Calculated properties

Crystal; Symmetry; Case; Theory; Remark; Result; experiment
scandium tungsten sulfide Sc4W3S; Cmmm, No. 65; -; r²SCAN; -; mean atomic volume 19 Å3/atom; -
Cd-Ag-Zn compound CdAg5Zn2; I4/mmm, No. 139; -; DFT-LDA; doubtful: the k-mesh, or the interpolation on it, may be too coarse; electronic DOS in a window of about ±0.2 eV centered on the Fermi energy 0.295 states/eV per atom; -
lead chromium fluoride PbCrF6; Fm-3m, No. 225; -; DFT-LDA; -; magnetic moment per atom 0.2 Bohr magnetons per atom; -
Pu-In compound PuIn3; Pm-3m, No. 221; -; r²SCAN; -; mean atomic volume 25 Å3/atom; -
Al2PSb; I-42d; -1.6% uniaxial strain along [100]; HSE; -; calculated band gap Eg 1.8 eV; -
Ti2Sn2S3Te5; P3m1, No. 156; -; rVV10; -; electronic DOS in a window of about ±0.4 eV centered on the Fermi energy 0.687 states/eV per atom; -
BaSi4O9; C2, No. 5; -; GGA-PBEsol; -; "GH 56.10 GPa; Young's modulus E in the Hill approximation 149.7 GPa; νH 0.334; longitudinal sound velocity vl (polycrystalline) 7.392 km/s; polycrystalline shear wave velocity 3.693 km/s"; -
monoclinic magnesium tungstate; -; under biaxial strain of +0.5% in the (001) plane; M06-SX; -; calculated Eg^dir 5.662 eV; unstrained MgWO4 (P2/c): band gap 4.95 eV (77 K, excitation threshold of thermally stimulated luminescence)
cadmium beryllium sulfide CdBe2S3; Cc, No. 9; -; WC; -; calculated band gap Eg 2.9 eV; -
trirutile VTa2O6; -; under biaxial strain of +2% in the (001) plane; GGA-PBEsol; not the ground state; magnetic moment per atom 0.3 Bohr magnetons per atom; -
LiNbPtZn; F-43m; -; GGA-PBEsol; -; "frequency of the lowest Γ-point optical mode (negative values denote imaginary frequencies) 177.0 1/cm; signed birefringence (nε − nω) 0.000"; -
Ca2CuWO6; C2/m; on the lattice of Sr2CuWO6; GGA-PBEsol; -; largest single-site spin moment (m_max) 0.582 Bohr magnetons; -